Simulation summary

AuYF6 [No. 148] by WC (remark: doubtful: it relaxed to a cell whose proportions differ from the given one's by over 8%) => density of electronic states g(E) within roughly 0.2 eV on either side of the Fermi level 1.131 states/eV per atom
Y2Zn [No. 123] by PBEsol => ab-plane ρ × λ 15.32 10⁻¹⁶ Ω m², ρλ product along [001] 22.23 10⁻¹⁶ Ω m², Poisson's ratio from the Hill-averaged bulk and shear moduli 0.267, vL (polycrystal) 4.145 km s⁻¹, aggregate shear-wave velocity VS 2.337 km s⁻¹, Debye temperature from elastic wave velocities 264.9 K
Ag2La2O5 [No. 12] by HSE06 => mean atomic volume 15.2 Å^3/atom
PdYP [No. 194], on the lattice of LaPdP by PET-OMat-S (machine-learned potential) => lowest Γ-point phonon frequency excluding acoustic modes (imaginary reported as negative) 68.32 1/cm
Li3AgCl4 [I-42m] by PBEsol+D3 => formation energy per atom -1.59 eV atom⁻¹
ScLaPS [No. 160], on the lattice of LaYPS by r2SCAN => room-temperature resistivity 26.0 uOhm cm
HfRb2Cl2I4 [No. 12] by HSE06 => lattice parameter a 13.19 angstrom, lattice parameter b 8.270 angstrom, c-axis length 6.841 angstrom, D_calc 4.214 g/cc, ⟨dNN⟩ 2.867 angstrom, β (conventional cell) 101.5 degrees
AgNi4Nd [No. 216] by OFR2 => calculated band gap 0.00 eV
RhBiF6 [No. 148] by SevenNet-0 (machine-learned potential) => mean atomic volume 16.1 Å^3/atom
TaCs2OBrCl4 [No. 107] by PBEsol => formation energy per atom -1.93 eV atom⁻¹
MgSiS3 [No. 148] by PBEsol => static dielectric constant ε0 14.2
Hf2N2O [No. 139] by PET-OMAD-S (machine-learned potential) => elastic constant C44 20.37 GPa, Poisson's ratio from the Hill-averaged bulk and shear moduli 0.386, vL (polycrystal) 5.312 km s⁻¹, aggregate shear-wave velocity VS 2.290 km s⁻¹, Debye temperature from elastic wave velocities 299.5 K
Ni2SiO4 [Fd-3m], -0.8% biaxial strain in the (110) plane by PBEsol => mean atomic volume 9.1 Å^3/atom; vs experiment: unstrained Ni2SiO4 (Fd-3m): volume = 9.30 Å³/atom (293 K, diffraction)
SmIr2Ge2 [I4/mmm] by HSEsol => density of electronic states g(E) within roughly 0.2 eV on either side of the Fermi level 0.363 states/eV per atom, spin polarization near EF 41.78 %, largest atomic spin magnetic moment 5.788 μ_B
AlIn2Sc2N5 [No. 166], at 1.5 GPa by PBEsol (remark: without LO-TO splitting) => top zone-centre optical mode 666 1/cm
Al2MgSe4 [No. 111] by LDA => calculated minimum direct band gap 2.058 eV
RbK2NaBr4 [P2/m] by r2SCAN => Br-site bond length averaged over the 6 nearest neighbours 3.280 angstrom
Bi3Cd2Ca2K4Sb [No. 42] by r2SCAN (remark: doubtful) => hole eff. mass (directional harmonic avg.) 0.261 m0
C38-type manganese aluminum germanide, at 20 GPa by PBEsol+SOC => calculated band gap 0.00 eV; vs experiment: MnAlGe (P4/nmm) at ambient pressure: band gap = 0 eV (metallic, no gap)
Ga3RhCa [No. 107] by optB88-vdW (remark: doubtful: it includes the strain energy of another functional's geometry) => formation energy per atom -0.55 eV atom⁻¹
Li2TaNbO6 [Amm2] by revPBE0+SOC => calculated band gap 5.86 eV
InSn3O [No. 221], -2% biaxial strain in the (001) plane by r2SCAN => mean atomic volume 22.5 Å^3/atom
Al2InScN4 [No. 10] by PBEsol => B0 223 GPa
Sn5GeSi4C2 [No. 8], -2% biaxial strain in the (001) plane by r2SCAN => strain energy per atom 11.08 meV per atom, average in-plane normal stress (+ tensile, − compressive) -4.201 GPa
HgCd2MgSe4 [No. 121] by LDA => mean atomic volume 26.7 Å^3/atom
Y2Se3 [P21/m] by LDA (remark: doubtful: it includes the strain energy of another functional's geometry) => formation energy per atom -1.87 eV atom⁻¹
bct silicon [No. 139], at 4 GPa by PBEsol => mean atomic volume 20.3 Å^3/atom; vs experiment: Si (Fd-3m) at ambient pressure: volume = 20.02 Å³/atom (300 K, diffraction)
chalcopyrite silver gallium telluride by HSE06 => mean atomic volume 30.9 Å^3/atom; vs experiment: volume = 29.51 Å³/atom (diffraction)
Co6SiGe2 [P-62m] by OFR2 => density of electronic states g(E) within roughly 0.2 eV on either side of the Fermi level 1.106 states/eV per atom, spin polarization near EF -62.45 %, largest atomic spin magnetic moment 1.052 μ_B
La2BaO3 [No. 164] by PBEsol => density of electronic states g(E) within roughly 0.2 eV on either side of the Fermi level 0.365 states/eV per atom
Nb3Sn2S5Se5 [P3m1] by r²SCAN+D3(BJ) => lowest Γ-point phonon frequency excluding acoustic modes (imaginary reported as negative) 15.76 1/cm
Co2CaO6 [No. 162], +0.75% uniaxial strain along [11-20] by r2SCAN (remark: doubtful: the cells may differ in a second way, such as a distortion that only some of them made, so their differences needn't come from the stated change) => ⟨dNN⟩ 1.875 angstrom, shortest Co nearest-neighbour distance 1.814 angstrom, distance from Co to its farthest first-shell neighbor 1.827 angstrom